{"formula": "CdGaAlSe₄", "sg": "I4̄", "xc": "HSE06", "calculated minimum direct band gap [eV]": 2.67}
{"formula": "Sc4FeAl3", "sg": "P4/mmm", "case": "(001) surface", "xc": "r2SCAN", "γ_surf [J m⁻²]": 1.45}
{"formula": "RbHgBi", "sg": "P6₃/mmc", "xc": "r2SCAN+rVV10", "ΔEf [eV atom⁻¹]": -0.38}
{"formula": "SnV2O6", "sg": "C2/m", "xc": "r2SCAN+U", "atomic volume [Å^3/atom]": 10.5}
{"formula": "antifluorite Rb₂O", "case": "(2 1 1) slab", "xc": "r2SCAN", "γ_surf [J m⁻²]": 0.30}
{"formula": "LuPdGa", "sg": "P-62m", "xc": "r2SCAN", "density [g/cm^3]": 10.44, "E_hull (compound itself excluded from the hull) [meV atom⁻¹]": 15, "cohesive energy [eV atom⁻¹]": 4.66, "N(EF) [per eV per atom]": 0.68}
{"formula": "beta-VTeO₄", "sg": "P2₁/c", "xc": "r2SCAN+U", "ΔEf [eV atom⁻¹]": -1.83}
{"formula": "KY₅S₈", "sg": "C2/m", "xc": "HSE06", "calculated energy band gap [eV]": 3.09}
{"formula": "ScAlO₃ perovskite", "sg": "Pnma", "xc": "r2SCAN", "calculated energy band gap [eV]": 5.19}
{"formula": "Rb2K4Zn2O5", "sg": "P42/mnm", "xc": "r2SCAN+rVV10", "net spin moment [μB per atom]": 0.00}
{"formula": "monticellite (CaMgSiO₄)", "xc": "r2SCAN", "calculated energy band gap [eV]": 5.46}
{"formula": "BI₃", "sg": "P6₃/m", "case": "(213̄1) slab", "xc": "r2SCAN+rVV10", "γ_surf [J m⁻²]": 0.14}
{"formula": "Tl₄Ni₇(PO₄)₆", "sg": "Cm", "experiment": "volume 12.13 Å³/atom (diffraction)", "xc": "r2SCAN+U", "atomic volume [Å^3/atom]": 12.2}
{"formula": "MgAl₂S₄", "sg": "I4̄", "xc": "r2SCAN+rVV10, Reuss's bound at 300 K", "BR (300 K, r2SCAN) [GPa]": 44.8}
{"formula": "Li₂SnSe₃", "sg": "Cc", "xc": "r2SCAN", "ΔEf [eV atom⁻¹]": -0.96}
{"formula": "beta-Mn2V2O7", "sg": "C2/m", "case": "transition: Curie", "xc": "HSE06 fit to orders", "HSE06 Weiss constant from a fit to ordered spin states [K]": 38}
{"formula": "ZrGe2O6", "sg": "P-31m", "case": "(10-11) surface", "xc": "r2SCAN", "E_vac − E_VBM [eV]": 7.39}
{"formula": "MgHgTe₂", "sg": "P4̄m2", "xc": "r2SCAN+rVV10", "atomic volume [Å^3/atom]": 34.0}
{"formula": "half-Heusler ScPdBi", "xc": "the relaxation of a second structure type (r2SCAN)", "DFT bandgap change ΔEg on going to the PbFCl-type phase [eV]": -0.25, "ΔV/V0 (original phase → PbFCl-type) [%]": -4.2}
{"formula": "Ti₃C₂N", "sg": "Immm", "xc": "r2SCAN", "shear modulus [GPa]": 214, "Young's modulus E [GPa]": 511}
{"formula": "ScV2O6", "sg": "Cm", "xc": "HSE06", "ΔEf [eV atom⁻¹]": -2.84}
{"formula": "Th₂AlC₂", "sg": "I4/mmm", "xc": "r2SCAN", "shear modulus [GPa]": 85, "Young's modulus E [GPa]": 208}
{"formula": "Os₂Ge₃", "sg": "P4̄c2", "xc": "derived from DFT (r2SCAN)", "energy gap Eg of the r²SCAN calculation used as input to G₀W₀ [eV]": 1.02}
{"formula": "Sr₂Ir₃O₈", "sg": "C2/m", "xc": "PBEsol+DMFT at 600 K", "magnetic-ion contribution to the states at the poorer edge of the DMFT gap (0 if there is no gap or a wide band sets it) [%]": 0.00}
{"formula": "Ce8Gd2O19", "sg": "P-4m2", "xc": "r2SCAN+U", "net spin moment [μB per atom]": 0.00}
{"formula": "CuMg₂V₂O₈", "sg": "P2₁/c", "xc": "r2SCAN+U", "spin-spiral stabilization energy relative to the most stable collinear configuration [meV per magnetic atom]": 0.0, "angular deviation δθ from collinearity for the nearest twisted spin pair in the magnetic spiral [deg]": 0.00, "spin rotation per unit length along the spiral propagation direction [° per nm]": 0}
{"formula": "FeIrO4", "sg": "I41md", "xc": "r2SCAN+U, by a search for non-collinear orders", "net moment μ_net with unconstrained spin directions [μB per formula unit]": 0.00}
{"formula": "GdZrF₇", "sg": "P2₁", "xc": "HSE06", "calculated minimum direct band gap [eV]": 8.55}
{"formula": "Hf₂Si", "sg": "I4/mcm", "xc": "r2SCAN", "shear modulus [GPa]": 109, "Young's modulus E [GPa]": 263}
{"formula": "SrCa2Ti2O7", "sg": "I4/mmm", "xc": "r2SCAN", "calculated energy band gap [eV]": 2.26}
{"formula": "Bi₆Fe₂Ti₃O₁₈", "sg": "Cm", "xc": "r2SCAN+U", "density [g/cm^3]": 7.83, "E_hull (compound itself excluded from the hull) [meV atom⁻¹]": 26}
{"formula": "CdMnS2", "sg": "P3m1", "xc": "r2SCAN", "shear modulus [GPa]": 17, "Young's modulus E [GPa]": 47}